DFT results

When the (01-12) surface plane of AgCdMgSe$_{4}$Tl (space group No. 156) is calculated with DFT (r2SCAN) (remark: perhaps lowered by a distortion), the γ$_{surf}$ is 0.16 J m⁻².
When BiCe₃Ge₄O₁₆ (space group C2) is calculated with DFT (r2SCAN), the bulk elastic modulus is 166 GPa.
When CHfO$_{2}$Sc$_{2}$ (space group No. 194) is calculated with DFT (r2SCAN), the mass density is 7.34 g/cm3, the signed distance to the hull of all other phases (positive above) is 273 meV per atom, the cohesive energy (E$_{coh}$) is 6.89 eV atom⁻¹ and the DOS at E$_{F}$ is 0.08 per eV per atom.
We ran r2SCAN+rVV10 on AlCsMgS$_{3}$ (space group No. 20) and found that its enthalpy of formation is -1.46 eV atom⁻¹.
We ran RPBE on the (001) surface plane of GePd$_{3}$Sn$_{2}$ (space group No. 62) (slab: large) and found that its RPBE adsorption energy of H is 0.24 eV, its CO adsorption energy (RPBE) is -0.70 eV and its RPBE-calculated ΔE$_{ads}$(H) − ΔE$_{ads}$(CO) is 0.94 eV.
When O$_{5}$SiSr$_{3}$ (space group No. 130) is calculated with an estimate of Ce³⁺'s light (PBEsol ΔSCF and a learned potential's force constants), the predicted Stokes shift ΔS of the Ce³⁺ activator is 0.29 eV and the estimated FWHM of each of the two Ce³⁺ emission bands at 300 K is 218 meV.
When Bi$_{4}$Cs$_{5}$Te$_{10}$Y (space group No. 12) is calculated with r2SCAN+rVV10, the net magnetization is 0.00 μB per atom.
We ran r2SCAN+rVV10 on HfOs$_{2}$Ta (space group No. 225) and found that its net magnetization is 0.00 μB per atom.
We ran DFT (r2SCAN) on ReSi$_{6}$W$_{2}$ (space group No. 12) and found that its mass density is 10.04 g/cm3, its signed distance to the hull of all other phases (positive above) is 54 meV per atom, its cohesive energy (E$_{coh}$) is 6.00 eV atom⁻¹ and its DOS at E$_{F}$ is 0.23 per eV per atom.
We ran DFT (r2SCAN) on HfO$_{25}$Ta$_{9}$ (space group No. 2) and found that its bulk elastic modulus is 130 GPa.
When Rb8CrMo7Sb8O48 (space group Cm) is calculated with DFT (r2SCAN), the enthalpy of formation is -1.93 eV atom⁻¹.
We ran DFT (r2SCAN) on the (103) surface plane of NiPt$_{2}$Rh$_{3}$ (space group No. 123) and found that its work function is 5.18 eV.
When BaSe$_{4}$Tm$_{2}$ (space group No. 62) is calculated with r2SCAN+rVV10 (remark: 4f moments left out), the net magnetization is 0.00 μB per atom.
We ran HSE06, as a correction to r2SCAN+rVV10 on the (001) surface plane of H$_{2}$S$_{4}$Sr (space group No. 2) and found that its IP (HSE06, most stable facet) is 5.98 eV and its E$_{vac}$ − E$_{C}$ (HSE06) is 3.43 eV.
We ran G0W0 with spin-orbit coupling on F$_{6}$PbSi (space group No. 166) and found that its theoretical band-gap energy is 9.04 eV.
When La$_{2}$Os$_{3}$Ru (space group No. 166) is calculated with DFT (r2SCAN), the enthalpy of formation is -0.07 eV atom⁻¹.